Simulation summary

Within PET-OMAD-S (machine-learned potential), Ta3VW4 in P4/mmm is found to have a frequency of the lowest Γ-point optical mode (negative values denote imaginary frequencies) of 46.62 1/cm. yttrium arsenate (YAsO4) in I4_1/a (lattice fixed to that of ScAsO4) was studied in HSE (remark: without LO-TO splitting), where its ω_max(Γ) equals 933 1/cm. In experiments on unstrained YAsO4 (I41/amd), the highest zone-centre phonon is 888 cm⁻¹ (powder, Raman). La4Pt2Zn3Ag3 in Fmm2 was studied in SCAN+rVV10, where its formation enthalpy equals -0.68 eV per atom. Within DFT-LDA, TaNb3C4 in Pm-3m is found to have an electronic density of states near the Fermi level (within about 0.2 eV) of 0.349 states/eV per atom, a G_VRH of 216.0 GPa, a polycrystalline Young's modulus (Hill) of 535.0 GPa, a C11 of 722.7 GPa, a C12 of 149.4 GPa and a C44 of 178.6 GPa. Within GGA-PBEsol, ScIn2AlO6 in C2/m is found to have a formation enthalpy of -2.43 eV per atom. Within r2SCAN+SOC, MgCu4Zn in F-43m is found to have a computed VBM–CBM gap of 0.00 eV. Within GGA-PBEsol, PbLaAgSeTe2 in Cmcm is found to have a formation enthalpy of -0.84 eV per atom. Al5InSbAs5 in Cm was studied in MACE-MPA-0 (machine-learned potential), where its G_VRH equals 18.80 GPa, its polycrystalline Young's modulus (Hill) equals 50.32 GPa, its highest Γ-point phonon frequency of the simulation cell equals 317.0 1/cm, its ΔH_mix relative to In6SbAs5 (Cm) and Al6SbAs5 (Cm) equals 19.95 meV/atom, its νH equals 0.338 and its calculated Vickers hardness (empirical relation) equals 2.839 GPa. CsAg2F3 in Immm was studied in DFT-LDA (remark: doubtful: the gap is so narrow that the bands may be crossed or inverted), where its computed Eg (direct) equals 1.061 eV. Within r2SCAN+D3(BJ)-ATM, Rb2AgAsF6 in Fm-3m is found to have a total (electronic + ionic) dielectric constant of 17.1. ZrTi2Pd3Zn6 in Imm2 was studied in r²SCAN, where its formation enthalpy equals -0.44 eV per atom. Within r²SCAN, ScTi3 in Cmcm is found to have a formation enthalpy of 0.05 eV per atom. In3GaAlN5 in R3m was studied in r²SCAN, where its lattice parameter a equals 3.369 angstrom, its unit-cell edge length c equals 41.72 angstrom, its crystallographic density Dx equals 6.210 g cm⁻³, its ⟨dNN⟩ equals 2.007 angstrom, its shortest Ga–neighbor distance in the first coordination shell equals 1.919 angstrom and its d_max from Ga to its first coordination shell equals 2.034 angstrom. Within r²SCAN, Co4As2P2SeS3 in P1 is found to have a formation enthalpy of -0.51 eV per atom. Within GGA-PBEsol, RbLiNa2SeS in Imm2 is found to have a formation enthalpy of -0.97 eV per atom. Within HSE06+D3(BJ), La2TeSeS in P2/m is found to have a formation enthalpy of -2.02 eV per atom. r-boron nitride (under 4 GPa pressure) was studied in HSE, where its computed VBM–CBM gap equals 5.19 eV. In experiments on BN (3-layer polytype, R3m) at ambient pressure, the optical gap is 5.95 eV (8 K, micro-photoluminescence). Ti4Cr in I4/m ((001)-plane biaxial strain: -1.5%) was studied in r²SCAN, where its electronic density of states near the Fermi level (within about 0.2 eV) equals 1.323 states/eV per atom, its strain-induced change in total energy equals 4.852 meV/atom and its average in-plane stress (tensile positive) equals -3.193 GPa. Within mBEEF, Y2RuNiZn in Imm2 (+2% biaxial (001) strain at constant perpendicular cell length) is found to have an electronic density of states near the Fermi level (within about 0.2 eV) of 0.651 states/eV per atom. Within PBEsol+D3(BJ), ZnHgSeTe in P3m1 (remark: doubtful: it includes the strain energy of another functional's geometry) is found to have a formation enthalpy of -0.20 eV per atom. Within r²SCAN, LaPtGe2Si in I4mm is found to have a frequency of the lowest Γ-point optical mode (negative values denote imaginary frequencies) of 88.37 1/cm. Within GGA-PBEsol, TiRh7 in Fm-3m ((001)-plane biaxial strain: +3%) is found to have an electronic density of states near the Fermi level (within about 0.2 eV) of 0.944 states/eV per atom, a strain-induced change in total energy of 31.13 meV/atom and an average in-plane stress (tensile positive) of 11.51 GPa. Within r²SCAN, Cs4SiGeS6 in Cm is found to have a total (electronic + ionic) dielectric constant of 7.3. La3YIn4O12 in Pm was studied in SevenNet-0 (machine-learned potential), where its formation enthalpy equals -2.55 eV per atom. IBrCl2 in P-1 was studied in MACE-MPA-0+D3(BJ) (machine-learned potential) (remark: doubtful: it relaxed to a cell whose proportions differ from the given one's by over 8%), where its G_VRH equals 4.61 GPa, its polycrystalline Young's modulus (Hill) equals 11.59 GPa and its νH equals 0.258. Within DFT-LDA, CaIrNiP2 in I-4m2 is found to have an electronic density of states near the Fermi level (within about 0.2 eV) of 0.598 states/eV per atom. Within HSE, GaAlSb2 in P3m1 (uniaxially strained by +2% along [0001]) is found to have a mean atomic volume of 29.5 Å³ per atom. EuB2 in I4/mmm (lattice fixed to that of EuC2) was studied in HSE, where its computed VBM–CBM gap equals 0.00 eV. BaScLiSSe2 in Cmcm (+2% biaxial (100) strain at constant perpendicular cell length) was studied in evGW0@r2SCAN, where its computed VBM–CBM gap equals 2.98 eV. Within HSE, Rb2KInI2Br2 in P2/m is found to have a computed VBM–CBM gap of 3.73 eV. BaMgCd in P-6m2 (on the lattice of BaMgAg) was studied in HSE, where its frequency of the lowest Γ-point optical mode (negative values denote imaginary frequencies) equals 77.14 1/cm. YAuZn2Ge in I4mm was studied in r²SCAN, where its phonon-limited basal-plane resistivity at 300 K equals 18.07 μΩ·cm, its phonon-limited resistivity along the c axis at 300 K equals 38.38 μΩ·cm, its λe-ph equals 0.381 and its electron mean free path at 300 K equals 8.989 nm.